Computed values

InIr2Hf [P4/mmm] / rMS-RPBEl / mean atomic volume 16.8 Å3/atom
NbGe [P2_13] / DFT (PBEsol) / mean atomic volume 16.6 Å3/atom
HgCd5Se4Te2 [P3m1] / PET-OMat-S (machine-learned potential) / mean atomic volume 32.2 Å3/atom
SnCa6S8 [Fm-3m] / DFT (PBEsol) / mean atomic volume 23.6 Å3/atom
Cu [Fm-3m], +1.5% biaxial strain in the (110) plane / GFN1-xTB (tight binding) / mean atomic volume 14.2 Å3/atom; vs expt.: unstrained Cu (Fm-3m): volume 11.81 Å³/atom (diffraction)
ordered AlP0.4As0.4Sb0.2 [R3m] / PET-OMat-S (machine-learned potential) / mean atomic volume 23.6 Å3/atom
ordered Sn1.5Ge1.5C2 [R3m] / DFT (PBEsol) / mean atomic volume 16.2 Å3/atom
GaCdSbTe [R3m], (0001) plane strained biaxially by +1.5% / B3PW91 / mean atomic volume 32.8 Å3/atom